{"compound": "MgAg", "space_group": "Pm-3m", "system": "(110) surface, 11.4 Å film", "method": "revPBE", "work function φ [eV]": 3.65}
{"compound": "GaAlS3", "space_group": "C2/m, #12", "method": "PET-OMAD-S (machine-learned potential)", "G_VRH [GPa]": 41.75, "Young's modulus (Voigt–Reuss–Hill average) [GPa]": 106.0, "Poisson's ratio from the Hill-averaged bulk and shear moduli": 0.270, "polycrystalline longitudinal elastic wave velocity v_l [km/s]": 6.208, "polycrystalline transverse sound velocity [km/s]": 3.486, "θ_D from the mean sound velocity [K]": 435.5}
{"compound": "rocksalt HfN(001) slab", "system": "6.7 Å film", "method": "PBE", "remark": "doubtful: it includes the strain energy of another functional's geometry", "surface formation energy [J m⁻²]": 1.43}
{"compound": "α-PbO2-type SnO2(001) slab", "system": "5.3 Å film", "method": "rigid-ion Morse (force field)", "surface formation energy [J m⁻²]": 1.89}
{"compound": "TiO2", "space_group": "P3121", "system": "(10-11) surface, 3.9 Å film", "measured": "TiO2 (anatase, I41/amd): ionisation energy 7.3 eV (valence band maximum relative to vacuum)", "method": "PBEsol", "VBM depth below vacuum [eV]": 7.47}
{"compound": "BaSb2(010) slab", "space_group": "C2/m, #12", "system": "5.1 Å film", "method": "PBE", "average nearest-neighbor distance ⟨d_NN⟩ [Å]": 3.060, "slab thickness d between the centres of the outermost atoms [Å]": 2.519, "shortest interatomic distance [Å]": 2.780}
{"compound": "Mg3ZnF8", "space_group": "Pmmm, #47", "system": "Ag on the Mg site (site 3 of 3), 1 in 9", "method": "r2SCAN", "net μ_spin per cell [μ_B]": 1, "largest single-site spin moment (m_max) [μ_B]": 0.638}
{"compound": "InTe", "space_group": "I4/mcm, #140", "measured": "InTe (Fm-3m): volume 29.22 Å³/atom (diffraction)", "method": "r2SCAN", "V/N [Å³/atom]": 33.3}
{"compound": "C14 Be2V(10-10) slab", "system": "11.3 Å film", "method": "PBE", "density of states N(E) averaged over approximately E_F ± 0.2 eV [states/eV per atom]": 0.623}
{"compound": "Ta3Te2S4", "system": "2D sheet", "method": "PBE", "work function φ [eV]": 4.59}
{"compound": "Au2WS4", "space_group": "P-42m", "system": "sheet, 3 layers", "method": "LDA", "theoretical minimum vertical band gap [eV]": 0.985}
{"compound": "Sn2GeSi7C2", "space_group": "Cm, #8", "method": "r2SCAN", "remark": "doubtful: the cell and its end members may not have kept one structure", "formation energy referenced to the Cm phases of Ge3Si7C2 and Sn3Si7C2 [meV atom⁻¹]": 9.673}
{"compound": "Fe3NiSb3As5", "space_group": "Pm, #6", "method": "PBE", "heat of formation [eV/atom]": -0.14}
{"compound": "cubic double perovskite Ba2FeMoO6", "system": "W on the Mo site, 1 in 4", "method": "r2SCAN", "density of states N(E) averaged over approximately E_F ± 0.4 eV [states/eV per atom]": 0.191, "spin polarisation of the electronic states near the Fermi level [%]": -99.51, "net μ_spin per cell [μ_B]": 16, "largest single-site spin moment (m_max) [μ_B]": 3.890}
{"compound": "TaWMo", "space_group": "I4mm, #107", "method": "PBEsol", "density of states N(E) averaged over approximately E_F ± 0.4 eV [states/eV per atom]": 0.446}
{"compound": "wurtzite ZnTe(10-10) slab", "space_group": "P63mc, #186", "system": "7.4 Å film", "method": "PBEsol", "average nearest-neighbor distance ⟨d_NN⟩ [Å]": 2.565, "slab thickness d between the centres of the outermost atoms [Å]": 5.457, "shortest interatomic distance [Å]": 2.525}